DFT results

| compound | space group | case | functional | remark | resistivity ρ at 300 K [μΩ·cm] | expt. |
|---|---|---|---|---|---|---|
| Mg3Rh2Au | Cmmm | - | DFT (r2SCAN) | - | 4.9 | - |
| CaCu2Al | R-3m, no. 166 | - | DFT (r2SCAN) | - | 6.6 | - |
| LaAuZn2Ge | Imm2, no. 44 | - | DFT (r2SCAN) | - | 22.3 | - |
| ZrZnCu | P-6m2, no. 187 | in the ZrAuCu lattice | DFT (r2SCAN) | doubtful | 58.4 | - |
| Ta3NbTi2C6 | P3m1, no. 156 | - | DFT-PBEsol | - | 18.6 | - |
| CaRh2GaSi | I4mm | - | DFT (r2SCAN) | - | 15.1 | - |
| Zr2WSi6 | C222, no. 21 | - | DFT-PBEsol | - | 19.2 | - |
| Co2Zn2Ge | P-3m1 | - | DFT-PBEsol | - | 14.4 | - |
| Ti2In2N | R-3m, no. 166 | - | DFT-PBEsol | - | 28.7 | - |
| SrAuLiSi2 | I-4m2, no. 119 | - | DFT-PBEsol | - | 16.2 | - |
| Pt2Zn2Si | P-3m1, no. 164 | - | DFT (r2SCAN) | - | 13.3 | - |
| SrZn2Ge2 | P-3m1, no. 164 | - | DFT-PBEsol | - | 35.3 | SrZn2Ge2 (I4/mmm): resistivity = 53.6 μΩ cm (single crystal, in the basal plane, 295 K, four-probe) |